Within r2SCAN, YAgGa6 (P4/mmm) is found to have a highest Γ-point phonon frequency without LO–TO splitting of 267 cm-1 and a frequency of the lowest-lying optical mode of -22 cm-1. GaSSb (Pbam) was studied in r2SCAN+rVV10, where its highest Γ-point phonon frequency without LO–TO splitting equals 348 cm-1, its ν (strongest IR line) equals 253 cm-1, its strength of the most intense infrared absorption line normalised to the summed strength of all lines equals 43 %, its IIR of the most intense line equals 314 km/mol per formula unit and its ΣI_IR/V (all modes) equals 9.38 km/mol per Å³. zinc nickel oxide (Zn3Ni13O16) (Pm-3n) was studied in r2SCAN+U, where its highest Γ-point phonon frequency without LO–TO splitting equals 547 cm-1, its strength of the most intense infrared absorption line normalised to the summed strength of all lines equals 92 %, its IIR of the most intense line equals 16668 km/mol per formula unit, its ΣI_IR/V (all modes) equals 61.46 km/mol per Å³ and its ν (strongest IR line) equals 371 cm-1. barium copper telluride (BaCu3Te3) (P63/m) was studied in r2SCAN+rVV10, where its highest Γ-point phonon frequency without LO–TO splitting equals 175 cm-1, its frequency of the lowest-lying optical mode equals 41 cm-1 and its in-phase vibration frequency of Ba and its periodic replicas equals 94 cm-1. silver copper rhodium oxide (AgCuRh2O4) (R-3m) was studied in r2SCAN+U, where its highest Γ-point phonon frequency without LO–TO splitting equals 693 cm-1, its strength of the most intense infrared absorption line normalised to the summed strength of all lines equals 77 %, its IIR of the most intense line equals 2460 km/mol per formula unit, its ΣI_IR/V (all modes) equals 32.41 km/mol per Å³ and its ν (strongest IR line) equals 562 cm-1. Within r2SCAN+rVV10, BiIO7Se (P21/c) (window: 700 1400) is found to have a highest Γ-point phonon frequency without LO–TO splitting of 905 cm-1. As measured, O2Si (rutile (stishovite), P42/mnm) has a highest zone-centre phonon of 967 cm⁻¹ (Raman scattering). O2Si (C2/m) was studied in r2SCAN, where its highest Γ-point phonon frequency without LO–TO splitting equals 1260 cm-1, its relative contribution of the most intense infrared peak in the range 770–1250 cm⁻¹ to the total intensity of the whole spectrum equals 25 %, its IR intensity of the strongest mode between 770 and 1250 cm⁻¹ equals 593 km/mol per formula unit, its integrated infrared intensity per unit volume over the 770–1250 cm⁻¹ region equals 32.46 km/mol per Å³ and its frequency of the most intense IR-active phonon from 770 to 1250 cm⁻¹ equals 1101 cm-1. Within r2SCAN+rVV10, cesium yttrium zinc selenide (CsYZnSe3) (Cmcm) is found to have a highest Γ-point phonon frequency without LO–TO splitting of 239 cm-1, a ν (strongest IR line) of 147 cm-1, a strength of the most intense infrared absorption line normalised to the summed strength of all lines of 39 %, an IIR of the most intense line of 456 km/mol per formula unit and a ΣI_IR/V (all modes) of 6.53 km/mol per Å³. BaPt2P (I41/amd) was studied in r2SCAN+rVV10, where its highest Γ-point phonon frequency without LO–TO splitting equals 502 cm-1, its frequency of the lowest-lying optical mode equals 19 cm-1 and its in-phase vibration frequency of Ba and its periodic replicas equals 67 cm-1. lithium titanium nitride (LiTi4N4) (I4/m) was studied in r2SCAN, where its highest Γ-point phonon frequency without LO–TO splitting equals 656 cm-1. MoOF4 (P4/n) was studied in r2SCAN, where its highest Γ-point phonon frequency without LO–TO splitting equals 973 cm-1, its position of the strongest Raman peak between 700 and 1400 cm⁻¹ equals 969 cm-1, its Raman scattering efficiency of the strongest peak in the 700–1400 cm⁻¹ range equals 341.5 10⁻⁹ per cm and steradian, its integrated intensity of the strongest Raman peak between 700 and 1400 cm⁻¹ relative to the whole spectrum equals 58 % and its Raman efficiency summed over all non-longitudinal modes between 700 and 1400 cm⁻¹ equals 423.7 10⁻⁹ per cm and steradian. Within r2SCAN+rVV10, Cs2HgCl4 (P21212) is found to have a highest Γ-point phonon frequency without LO–TO splitting of 267 cm-1, a position of the strongest Raman peak between 120 and 400 cm⁻¹ of 243 cm-1, a Raman scattering efficiency of the strongest peak in the 120–400 cm⁻¹ range of 180.2 10⁻⁹ per cm and steradian, an integrated intensity of the strongest Raman peak between 120 and 400 cm⁻¹ relative to the whole spectrum of 34 % and a Raman efficiency summed over all non-longitudinal modes between 120 and 400 cm⁻¹ of 294.0 10⁻⁹ per cm and steradian.